Computed values

Q: What does rev-vdW-DF2 give for B2NP in No. 187?
A: The G_H is 42.92 GPa, the VRH Young's modulus is 111.0 GPa, the C11 is 433.5 GPa, the C12 is 227.1 GPa, the C13 is 0.05 GPa and the C33 is 31.59 GPa.

Task: estimate the r2SCAN result for AlNbO4 in No. 115 (remark: doubtful).
Answer: effective mass of electrons 0.75 m₀

Q: What does PBE give for ZrTiWN3 in No. 156?
A: The enthalpy of formation is -1.09 eV/atom.

Measurements on PbSb2O6 (P-31m) at ambient pressure find a band gap of 3.54 eV (powder, UV-vis diffuse reflectance).
Q: What does r2SCAN give for rosiaite-type PbSb2O6 (at 1.5 gigapascals)?
A: The calculated band gap E_g is 2.51 eV.

In the lab, GeO2 (phase not stated) shows a formation enthalpy of -580 kJ/mol (298 K).
Q: What does LDA give for GeO2 in No. 194 (remark: doubtful: it includes the strain energy of another functional's geometry)?
A: The enthalpy of formation is -1.68 eV/atom.

Task: estimate the PET-OMat-S (machine-learned potential) result for LaInN2 in P4/mmm.
Answer: B_0 117 GPa

Q: What does PBE give for In2CdMnCl6 in R3 (on the lattice of Ag2CdMnCl6)?
A: The highest spin moment of any atom is 4.246 Bohr magnetons.

When InSb (F-43m) is measured, the volume is 33.85 Å³/atom (diffraction).
Q: What does r2SCAN give for wurtzite InSb in P63mc?
A: The atomic volume is 35.2 Å^3/atom.

Q: What does PBEsol give for LiRuN in No. 186?
A: The Debye characteristic temperature from elastic data is 364.8 K.

Q: What does PET-OMat-S (machine-learned potential) give for Sn2Si2CGe3 in No. 38 (remark: without LO-TO splitting)?
A: The highest phonon wavenumber at q = 0 (without LO–TO splitting) is 601 cm⁻¹.

Q: What does r2SCAN give for Ni6BSi2 in No. 189?
A: The DOS within ~0.2 eV of E_F is 0.433 states/eV per atom.

Q: What does PBEsol give for Ti3InN in Pm-3m (remark: without LO-TO splitting)?
A: The highest phonon wavenumber at q = 0 (without LO–TO splitting) is 598 cm⁻¹.

Q: What does PBE give for Cu4OS in No. 215 (under uniaxial strain of +2% in the [111] direction)?
A: The atomic volume is 16.3 Å^3/atom.

Task: estimate the LDA result for IrPt in No. 65 (remark: doubtful: it includes the strain energy of another functional's geometry).
Answer: enthalpy of formation 0.25 eV/atom

Experiment gives Nb (Im-3m) a volume of 18.07 Å³/atom (diffraction).
Task: estimate the PBEsol result for fcc Nb.
Answer: atomic volume 18.2 Å^3/atom

Task: estimate the PBE+D3(BJ) result for GaAlB2N4 in No. 187 (at 2 gigapascals).
Answer: atomic volume 10.7 Å^3/atom

Task: estimate the SevenNet-0 (machine-learned potential) result for Mn3ZnF8 in No. 111.
Answer: atomic volume 12.2 Å^3/atom

Q: What does Stillinger-Weber (force field) give for HgCdSTe in R3m (+0.75% biaxial strain in the (10-10) plane)?
A: The atomic volume is 29.2 Å^3/atom.

Q: What does AIREBO (force field) give for cubic diamond (C) (biaxially strained by +1% in the (001) plane)?
A: The lowest zone-center optical phonon frequency (negative if imaginary) is 1575 cm⁻¹.

Task: estimate the PET-OMat-S (machine-learned potential) result for HfWO4 in No. 31 (biaxially strained by +2.4% in the (001) plane) (remark: doubtful: it relaxed to a cell whose proportions differ from the given one's by over 8%).
Answer: atomic volume 12.7 Å^3/atom

Task: estimate the PBEsol result for Sn3GeO8 in No. 12 (under uniaxial strain of -1.6% in the [010] direction).
Answer: hole effective mass m_h* harmonically averaged over directions 1.435 m₀, strain energy per atom 3.113 meV per atom and uniaxial stress (+ tensile, − compressive) -5.316 GPa

Q: What does PBE give for BaSrBi in Imm2?
A: The lattice constant a is 5.257 Å, the b lattice parameter is 5.303 Å, the length of lattice vector c is 18.70 Å, the density is 5.529 g/cm^3 and the avg. NN distance r_NN is 3.538 Å.

In the lab, SiO2 (P3221) shows a volume of 12.62 Å³/atom (diffraction).
Q: What does PBE give for quartz (SiO2) in No. 154?
A: The atomic volume is 13.4 Å^3/atom.

Q: What does LDA (VWN) give for CoI2 in No. 164 (at 2 gigapascals)?
A: The total magnetic moment per atom is 0.33 μB per atom.

Task: estimate the PBEsol result for HfTa4W2C7 in No. 160 (biaxially strained by -0.75% in the (0001) plane).
Answer: DOS within ~0.4 eV of E_F 0.328 states/eV per atom, strain energy per atom 2.288 meV per atom and average in-plane stress (σ_xx + σ_yy)/2 (tensile > 0) -4.463 GPa

Task: estimate the PET-MAD-S 1.6 (machine-learned potential) result for Nb2CN in No. 166 (remark: without LO-TO splitting).
Answer: highest phonon wavenumber at q = 0 (without LO–TO splitting) 614 cm⁻¹

As measured, Ag (Fm-3m) has a density of 10.5 g/cm³ (pure).
Q: What does r2SCAN give for Ag in No. 166?
A: The lattice constant a is 2.887 Å, the length of lattice vector c is 21.59 Å, the density is 10.34 g/cm^3, the avg. NN distance r_NN is 2.887 Å, the shortest Ag–neighbor distance in the first coordination shell is 2.887 Å and the first-shell Ag bond distance (max.) is 2.924 Å.

Q: What does PBEsol give for RuCo2NiSi8 in No. 8 (under uniaxial strain of -1% in the [001] direction)?
A: The first-shell Ru bond distance (max.) is 2.433 Å and the mean lateral strain ε_lat is 0.372 %.

Q: What does r2SCAN+rVV10 give for Hf2SnGeO8 in Immm (-2.4% biaxial strain in the (001) plane, other dimensions held)?
A: The effective mass of electrons is 0.41 m₀.

Q: What does r2SCAN give for TiNbGe4 in No. 38?
A: The calculated band gap E_g is 0.00 eV.

Task: estimate the PBEsol result for In3AlN3Sb in No. 6.
Answer: density 6.469 g/cm^3, avg. NN distance r_NN 2.037 Å, lattice constant a 5.609 Å, b lattice parameter 3.285 Å, length of lattice vector c 7.769 Å and conventional unit cell angle β 106.3 °

Task: estimate the r2SCAN result for GaSnB2 in No. 166 (at 7.5 gigapascals).
Answer: DOS within ~0.2 eV of E_F 0.344 states/eV per atom and mean magnitude of the group velocity on the Fermi surface 12.58 10⁵ m/s